Simulation summary

HSE06 gives InGaPSb [R3m] (+2.4% uniaxial strain along [0001]) a volume of 27.8 Å³ per atom.
r²SCAN+D3(BJ)-ATM predicts that ScGa5N6 [Cm] has a conduction-band effective mass of 0.22 m0.
HSE06 predicts that CdMgSSe [R3m] (-1.5% biaxial strain in the (0001) plane) has a theoretical lowest direct band-gap energy E_dir of 2.140 eV.
r2SCAN gives Ag2ZnSiS2Te2 [C2] (remark: doubtful) a direction-averaged hole mass mh (harmonic mean) of 0.997 m0.
HSE06 gives Cd2Zr3O8 [C2/m] (-2.4% uniaxial strain along [001]) a theoretical band gap Eg of 4.89 eV.
GAM predicts that MoSe3 [Im-3] has a formation energy from the elements of 0.15 eV per atom.
PBEsol+D3 predicts that MgCaTe2 [P4/mmm] (remark: doubtful: the gap is so narrow that the bands may be crossed or inverted) has a theoretical band gap Eg of 0.12 eV.
MACE-MPA-0 (machine-learned potential) gives Heusler Co2MnGa [Fm-3m] (remark: without LO-TO splitting) a highest optical phonon frequency at Γ of 223 cm^-1. In experiments on Co2MnGa (Fm-3m), the highest zone-centre phonon is 260 cm⁻¹ (film, room-temperature infrared reflectance and transmittance).